{"compound": "ordered CaZn0.25Hg0.75As", "space_group": "P1, No. 1", "method": "DFT-PBEsol", "remark": "doubtful", "static k value": 24.7}
{"compound": "AgAl4LaS8", "space_group": "R3m, No. 160", "method": "DFT-PBEsol", "static k value": 16.2}
{"compound": "Al2TeSSe", "space_group": "Cc, No. 9", "method": "DFT-PBEsol", "static k value": 8.2}
{"compound": "AgLiSn2Br6", "space_group": "R3", "method": "DFT-PBEsol", "static k value": 22.7}
{"compound": "ordered SrGe0.5Si0.5N2", "space_group": "I-4, No. 82", "system": "on the lattice of Ca2GeSiN4", "method": "DFT-PBEsol", "static k value": 12.2}
{"compound": "Ba2TlVO6", "space_group": "Fm-3m", "method": "DFT-PBEsol", "static k value": 87.0}
{"compound": "6H-SiC", "space_group": "P63mc, No. 186", "system": "+1% biaxial strain in the (10-10) plane", "method": "DFT-PBEsol", "static k value": 10.7, "observed": "unstrained SiC (6H, P63mc): static permittivity = 9.7 (298 K)"}
{"compound": "ordered YAl0.5Ga0.5N2", "space_group": "C2/m, No. 12", "method": "DFT-r2SCAN", "static k value": 40.3}
{"compound": "Na2RhO2F", "space_group": "P-3m1", "method": "SOGGA11", "static k value": 9.0}
{"compound": "CdSrO2", "space_group": "Pnma, No. 62", "method": "r2SCAN+D4", "remark": "doubtful", "static k value": 14.5}
{"compound": "SrAg2PbCl6", "space_group": "R-3", "system": "at 3 GPa", "method": "DFT-r2SCAN", "static k value": 9.3}
{"compound": "TlAgTe", "space_group": "P4/nmm, No. 129", "method": "DFT-PBEsol", "remark": "doubtful", "static k value": 31.6}
{"compound": "YInO3", "space_group": "P63cm", "method": "DFT-PBEsol", "static k value": 13.3, "observed": "static permittivity = 10 (295 K, impedance spectroscopy)"}
{"compound": "Sr2Sb2O7", "space_group": "Imma", "system": "-1.6% biaxial strain in the (001) plane", "method": "DFT-r2SCAN", "static k value": 13.4}
{"compound": "AuKSe2", "space_group": "P4/mbm, No. 127", "system": "-1% biaxial strain in the (100) plane", "method": "DFT-PBEsol", "remark": "doubtful", "static k value": 11.1}
{"compound": "LiGeNO", "space_group": "Pmmn, No. 59", "method": "DFT-r2SCAN", "static k value": 21.0}
{"compound": "CsSiS3", "space_group": "P-1, No. 2", "method": "DFT-PBEsol", "static k value": 8.5}
{"compound": "PbLi2SSe2", "space_group": "Cmc21, No. 36", "method": "DFT-PBEsol", "remark": "doubtful", "static k value": 10.9}
{"compound": "ordered AlP0.4As0.6", "space_group": "I-4m2, No. 119", "system": "+1% biaxial strain in the (110) plane", "method": "DFT-r2SCAN", "static k value": 10.0}
{"compound": "Bi3Rb3Te2SSe3", "space_group": "Cm, No. 8", "method": "DFT-PBEsol", "remark": "doubtful", "static k value": 32.3}
{"compound": "PbCaK2O4", "space_group": "P2/m, No. 10", "method": "DFT-PBEsol", "remark": "doubtful", "static k value": 13.1}
{"compound": "Mg2CdTe3", "space_group": "Imm2, No. 44", "method": "DFT-r2SCAN", "static k value": 8.2}
{"compound": "Mg3CaAs2N6", "space_group": "P1, No. 1", "method": "DFT-PBEsol", "static k value": 9.9}
{"compound": "PbLaO2Br", "space_group": "I4mm, No. 107", "system": "+2% biaxial strain in the (001) plane", "method": "DFT-PBEsol", "static k value": 22.1}